DFT results

rutile vanadium(IV) oxide (#136) (+1.5% biaxial strain in the (110) plane) was studied in DFT (r2SCAN), where its atomic volume equals 10.0 A^3/atom. When unstrained VO2 (P42/mnm) is measured, the volume is 9.77 Å³/atom (diffraction).
Within PET-OMAD-S (machine-learned potential), AlPS4 (I-4) is found to have an atomic volume of 22.0 A^3/atom. Measurements on AlPS4 (P222) find a volume of 23.99 Å³/atom (diffraction).
Te2As2Se (R-3m) was studied in rev-vdW-DF2, where its atomic volume equals 26.6 A^3/atom.
Within hybrid DFT (HSE06), hexagonal In1 Ni2 Zr1 (#194) is found to have an atomic volume of 15.9 A^3/atom.
Within MEAM (force field), FeCoNi2 (P4/mmm) (-2% biaxial strain in the (001) plane) is found to have an atomic volume of 11.0 A^3/atom.
Within vdW-DF-C09, CH4 (I-43m) is found to have an atomic volume of 9.2 A^3/atom.
tetragonal Ga1 Mo2 Ta1 (#123) was studied in r2SCAN+rVV10, where its atomic volume equals 15.9 A^3/atom.
Within DFT (r2SCAN), monoclinic Br1 Cl1 I1 Li3 (#9) (+0.75% biaxial strain in the (100) plane) is found to have an atomic volume of 26.0 A^3/atom.
monoclinic SrAl4O7 (strontium dialuminate) (#15) was studied in rigid-ion Morse (force field), where its atomic volume equals 12.5 A^3/atom. When SrAl4O7 (C2/c) is measured, the volume is 13.03 Å³/atom (diffraction).
hexagonal C1 N2 Nb3 (#189) was studied in DFT (r2SCAN), where its atomic volume equals 11.1 A^3/atom.
triclinic ordered ZnSn0.75Ge0.25N2 (#1) (at 5 GPa) was studied in DFT (PBEsol), where its atomic volume equals 12.5 A^3/atom.
CaAg2GeS4 (I222) (+0.75% uniaxial strain along [100]) was studied in DFT (PBEsol), where its atomic volume equals 21.0 A^3/atom.
rhombohedral Au1 Pd3 (#166) was studied in DFT (r2SCAN), where its atomic volume equals 15.5 A^3/atom.
trigonal Mg5 Te6 Zn1 (#162) was studied in DFT (r2SCAN), where its atomic volume equals 25.9 A^3/atom.
rhombohedral Ga1 Mg1 (#166) was studied in PET-OMat-S (machine-learned potential), where its atomic volume equals 19.6 A^3/atom. Experimentally, Ga1 Mg1 (I41/a) has a volume of 19.16 Å³/atom (diffraction).
Within PET-OMat-S (machine-learned potential), trigonal Br1 Cs3 F2 (#164) is found to have an atomic volume of 34.6 A^3/atom.